Q: What does r²SCANh give for KNO (Cmce)?
A: The volume is 18.6 Å³/atom.

Task: estimate the r²SCAN result for Nb5Ni4P4 (I4/m).
Answer: volume 13.3 Å³/atom

Task: estimate the GGA-PBE result for TaNiB (Cmcm).
Answer: volume 11.2 Å³/atom

Task: estimate the r²SCAN+rVV10 result for BiAl4Se5 (Amm2).
Answer: volume 26.2 Å³/atom

Q: What does GGA-PBE give for NaSiB3 (R-3m)?
A: The volume is 11.9 Å³/atom.

Q: What does GGA-PBE give for Eu5Au11In4 (I4/m)?
A: The volume is 23.1 Å³/atom.

In the lab, KAuTe (P63/mmc) shows a volume of 30.36 Å³/atom (diffraction).
Task: estimate the r²SCAN+rVV10 result for KAuTe (P6_3/mmc).
Answer: volume 30.4 Å³/atom

Q: What does GGA-PBE give for CaSnN2 (R-3m)?
A: The volume is 13.4 Å³/atom.

Q: What does r²SCAN give for Tl3InTe4 (I-42m)?
A: The volume is 34.3 Å³/atom.

Q: What does r²SCAN+rVV10 give for nickel(III) phosphate (Cmcm)?
A: The volume is 9.8 Å³/atom.

Task: estimate the GGA-PBEsol result for SrZrGeO5 (C2/c).
Answer: volume 14.0 Å³/atom

Experiment gives Rb3SbS4 (Pnma) a volume of 32.73 Å³/atom (diffraction).
Q: What does r²SCAN give for Rb3SbS4 (I-43m)?
A: The volume is 32.8 Å³/atom.

Q: What does HSE give for Ba2YAg5S6 (C2/m)?
A: The volume is 23.4 Å³/atom.

Q: What does r²SCAN give for Ba11Gd4O17 (R-3m)?
A: The volume is 18.9 Å³/atom.

Task: estimate the GGA-PBE result for Sr2SiS4 (P21).
Answer: volume 25.3 Å³/atom

Q: What does r²SCAN give for Na5Ca3Mn2Se10 (C2/m)?
A: The volume is 23.9 Å³/atom.